First-principles data

thorium oxytelluride (P4/nmm, No. 129) was studied in HSE06, where its calculated band gap equals 0.89 eV. Measurements on it find an optical gap of 1.45 eV (at an unstated temperature, by optical absorption, on a single crystal).
Within r2SCAN+rVV10, K4GeSe4 (P-43n, No. 218) is found to have a lowest optical vibration of 30 cm⁻¹, a highest vibration at Γ, with the longitudinal shift of 292 cm⁻¹ and a frequency of K in step with its own copies of 114 cm⁻¹.